| Formula | Space group | System | Theory | Remark | Theoretical energy band gap [eV] | experiment |
|---|---|---|---|---|---|---|
| AlVS₄ | P-6m2 | on the lattice of CrVS4 | DFT (LDA) | - | 0.00 | - |
| In3GaP2As2 | P-4m2 | - | HSE03 | - | 0.89 | - |
| GaAlN₂ | P3m1 | - | HSE06+D3(BJ) | - | 4.07 | - |
| K₂TiMoO₆ | P4/mmm | at 20 GPa | DFT-r2SCAN | - | 0.00 | - |
| NbMoN₂ | P-3m1 | +3% biaxial strain in the (0001) plane, other dimensions held | revPBE | - | 0.00 | - |
| W₂MoSi₆ | C222 | +3% uniaxial strain along [100] | DFT-PBE | - | 0.00 | - |
| ZrSnS₄ | - | two-dimensional crystal, on the lattice of ZrSnSe4 | DFT-PBEsol | - | 0.36 | - |
| Sn5SiGe6 | P31m | +2% biaxial strain in the (0001) plane, other dimensions held | DFT-PBE | - | 0.00 | - |
| MoWO₆ | P4mm | -1.5% uniaxial strain along [100] | DFT-PBE | - | 0.18 | - |
| BiCl₃ | - | two-dimensional crystal | DFT-PBE | - | 3.30 | - |
| HfNbCr₂Mo₄ | P4/mmm | +2% uniaxial strain along [001], other dimensions held | optB88-vdW | - | 0.00 | - |
| WC-type MoN | P-6m2 | - | r2SCAN+rVV10 | - | 0.00 | MoN (P63mc): band gap = 0 eV (a metal, no gap) |
| InGaAlAs₃ | Imm2 | - | DFT-PBEsol | - | 0.43 | - |
| GeSi₂N₄ | I-42d | - | HSE06@PBE | - | 4.58 | - |
| tetragonal PbTiO₃ | - | +2% biaxial strain in the (001) plane | GW (G0W0@LDA) | - | 3.48 | - |
| InScAl₂O₆ | P2₁/c | +1% biaxial strain in the (001) plane, other dimensions held | DFT-HSE06 | - | 3.29 | - |
| ScTaPd₂Sn₂ | R3m | - | GW (G0W0@PBEsol) | - | 0.63 | - |
| face-centered cubic Pd | - | +2% biaxial strain in the (001) plane | DFT (LDA) | - | 0.00 | unstrained Pd (Fm-3m): band gap = 0 eV (a metal, no gap) |
| CaCdS2O8 | Amm2 | -1.2% uniaxial strain along [100] | DFT (LDA) | - | 3.41 | - |
| AgCuO | Cmcm | -1.5% biaxial strain in the (100) plane | DFT-PBEsol | - | 0.74 | - |
| LaInN2 | P4/mmm | at 3 GPa | DFT-r2SCAN | - | 0.00 | - |
| GaBAl₂N₄ | P3m1 | - | DFT (LDA) | - | 3.32 | - |
| TaSnS₂ | P6₃/mmc | - | DFT-r2SCAN | - | 0.00 | band gap = 0 eV (a metal, no gap) |
| PbC₇ | P-6m2 | - | PBE+D3 | - | 0.00 | - |
| demicheleite-(I) (BiSI) | Pnma | - | HSE06@PBE | - | 2.62 | band gap = 1.5 eV (powder, room-temperature diffuse reflectance) |
| MgZnO₂ | R-3m | -2% uniaxial strain along [0001] | PBEsol+D3(BJ) | - | 2.89 | MgZnO2 (alloy, P63mc): band gap = 4.5 eV (film) |
| EuH₂ | Fm-3m | - | HSEsol | - | 0.00 | EuH2 (Pnma): band gap = 1.85 eV (optical absorption) |
| Mn₂FeCo | Pmmm | +1.5% biaxial strain in the (001) plane, other dimensions held | DFT (LDA) | - | 0.00 | - |
| SnMoTe₄ | P2/m | - | rSCAN | - | 0.00 | - |
| GeBiSbTe₄ | - | two-dimensional crystal, +3% uniaxial strain along a shortest lattice vector, other dimensions held | DFT-r2SCAN | doubtful: the k-points may have missed a band edge, or a crossing of bands | 0.86 | - |
| In2HN | R3m | on the lattice of Li2HN | HSE03 | - | 0.00 | - |
| InAlN₂ | I-42d | - | LDA (VWN) | - | 1.41 | Al0.5In0.5N (alloy, wurtzite, P63mc): optical gap = 2.56 eV (film, sputtered on sapphire, degenerate n-type 10^20-10^21 cm-3, Burstein-Moss shifted) |